## BaCu2Te2 in I4/mmm
HSE results
calculated E_g: 0.84 eV

## CdSnAs2 (cadmium tin diarsenide) in P-4m2
WC results
calculated E_g: 0.00 eV
experimental value: CdSnAs2 (I-42d): band gap 0.22 eV (polycrystal, 98% dense, thermal activation of high-temperature resistivity)

## chalcopyrite zinc silicon diphosphide
HSEsol results
calculated E_g: 1.88 eV
experimental value: band gap 2.13 eV (chalcopyrite, 300 K, pseudodirect, undoped)

## ordered Ga0.75Al0.25P in R3m
PBE0 results
calculated E_g: 2.90 eV

## CrPdFe4 in F-43m
HSE results
calculated E_g: 0.00 eV

## TiAuSi2 in P4/mmm
HSE results
calculated E_g: 0.00 eV

## KNaMg2Ge4O10F2 in C2/m
HSE results
calculated E_g: 5.37 eV

## KCaAs in P4/nmm
DD-r²SCANH results
calculated E_g: 2.62 eV

## YMoO3 in Pnma
r²SCAN+D3(BJ)-ATM results
remark: not the ground state
calculated E_g: 0.59 eV

## Sn2GeSi6C in Cm
GGA-PBEsol results
calculated E_g: 0.00 eV

## TiGe2O6 in P-31m
TASK results
calculated E_g: 2.98 eV

## cubic cadmium peroxide in Pa-3, -3.6% biaxial strain in the (110) plane
r²SCANh+SOC results
calculated E_g: 2.79 eV

## Rb6OTe2 in Fm-3m
DD-r²SCANH results
calculated E_g: 3.08 eV

## TiTa2N in P4/nmm
HSE results
calculated E_g: 0.00 eV

## ZnCdSn2P3Sb in P1, on the lattice of MgZnSn2P3Sb
PBE0 results
calculated E_g: 1.58 eV

## CaZnGe in P4/nmm
HSE results
calculated E_g: 0.00 eV

## BNbO4 in I-4
HSEsol results
calculated E_g: 6.23 eV

## GaAsS4 in I-4, on the lattice of AlAsS4
HSE results
calculated E_g: 2.91 eV

## Si3GeS6Se2 in P1
DSH results
calculated E_g: 3.98 eV

## Au2HgSiSSe3 in Cm, on the lattice of Ag2HgSiSSe3
HSE results
calculated E_g: 1.11 eV

## Ni3S in Cmcm, on the lattice of Pd3S
HSE results
calculated E_g: 0.00 eV

## Au3Sn6BiSb2 in C2/m, +1.5% uniaxial strain along [001], other dimensions held
HISS results
calculated E_g: 0.00 eV

## RbInO2 in R-3m, on the lattice of KInO2
LDA results
calculated E_g: 2.35 eV

## MgAg2Se4 in I41/a
HSE results
calculated E_g: 0.00 eV